Computed values

## delta-AuSn
DFT (PBEsol) results
elastic Debye temperature: 168.6 K

## ZrTa₂Al₄ (I4/mmm, no. 139)
DFT (PBEsol) results
resistivity at 300 K: 37.9 μΩ cm

## V8SiGe3 (P422), on the lattice of Mo8SiGe3
TM results
remark: doubtful: the cell isn't fully relaxed
density of states within about 0.4 eV of the Fermi level: 1.123 states/eV per atom

## NbWSi (Fmmm), on the lattice of HfWSi
hybrid DFT (HSE06) results
density of states within about 0.2 eV of the Fermi level: 0.595 states/eV per atom

## VRh (Pmma, no. 51)
HSE03 results
lowest optical phonon at the zone centre (negative if imaginary): -74.29 cm⁻¹

## NaSbTe₂ (C2/m, no. 12)
AFQMC results
cohesive energy: 2.714 eV/atom

## A15 Nb₃Si
hybrid DFT (HSE06) results
formation energy: -0.45 eV/atom

## Mo₃Sb (Pm3̄n, no. 223)
PET-OMat-S (machine-learned potential) results
bulk modulus: 210 GPa

## AgAlSnS₄ (I4̄, no. 82)
TASK results
calculated band gap: 2.64 eV

## HfTeH₂ (R3m, no. 160)
DFT (PBEsol) results
remark: doubtful: the gap is so narrow that the bands may be inverted
electron effective mass: 0.26 m_e

## CdCo₂O₃ (P3m1, no. 156)
TM results
remark: not the ground state
density of states within about 0.2 eV of the Fermi level: 0.157 states/eV per atom
spin polarisation near the Fermi level: 23.95 %
largest spin moment on one atom: 2.557 μB

## TiAuAl (F4̄3m, no. 216), on the lattice of HfAuAl
DFT (r2SCAN) results
calculated band gap: 0.74 eV

## GaAl₂P₃ (Pmn2₁, no. 31)
hybrid DFT (HSE06) results
calculated band gap: 2.21 eV

## LiCo2GaSe4 (I-42m)
ωB97X results
magnetic moment: 0.00 μB/atom

## VNb₂ (P3̄m1, no. 164)
DFT (r2SCAN) results
volume: 16.5 Å³/atom

## tetragonal H₄NBr, +0.75% uniaxial strain along [100]
HSE06+D3 results
lowest optical phonon at the zone centre (negative if imaginary): 73.54 cm⁻¹

## HgSnBiP (I2₁2₁2₁, no. 24)
DFT (r2SCAN) results
formation energy: 0.11 eV/atom

## LiCa₂NS (P4/mmm, no. 123)
DFT (PBEsol) results
volume: 17.2 Å³/atom

## diniobium carbide (P3̄m1, no. 164)
optB88-vdW results
density of states within about 0.4 eV of the Fermi level: 0.530 states/eV per atom

## MgNi2Ga (P4/mmm)
DFT (r2SCAN) results
lowest optical phonon at the zone centre (negative if imaginary): 156.6 cm⁻¹

## NaGaH₂ (Cmcm, no. 63)
PET-OMAD-S (machine-learned potential) results
volume: 14.3 Å³/atom

## Ta₄CuIrAl₄ (Amm2, no. 38)
DFT (PBEsol) results
elastic Debye temperature: 346.9 K

## Ti₂V₂Mn (I4/mmm, no. 139)
HSE12s results
volume: 14.1 Å³/atom

## InAl₄Sb₃As₂ (R3m, no. 160)
HISS+SOC results
calculated band gap: 1.17 eV

## KAsF6 (R-3)
DFT (r2SCAN) results
calculated band gap: 6.48 eV

## TiPtCuZn (I-4m2)
DFT (PBEsol) results
volume: 13.9 Å³/atom

## Al₂PSbO₈ (Cmmm, no. 65)
hybrid DFT (HSE06) results
remark: without LO-TO splitting
highest zone-center phonon: 910 cm-1

## CuAu-type copper indium sulfide, +1% biaxial strain in the (001) plane
DFT (LDA) results
volume: 20.5 Å³/atom
observed: unstrained CuInS2 (I-42d): volume = 21.04 Å³/atom (diffraction)

## TiTaMg₂ (P4/mmm, no. 123), on the lattice of TiTaIn2
SCAN+rVV10 results
magnetic moment: 0.34 μB/atom

## TaPd₅ (P2/m, no. 10)
TM results
density of states within about 0.4 eV of the Fermi level: 0.534 states/eV per atom

## Hf₂Si₃C₅ (I4̄m2, no. 119)
DFT (r2SCAN) results
formation energy: -0.23 eV/atom

## Ba₂CdO₃ (C2/c, no. 15)
TASK results
electron effective mass: 0.54 m_e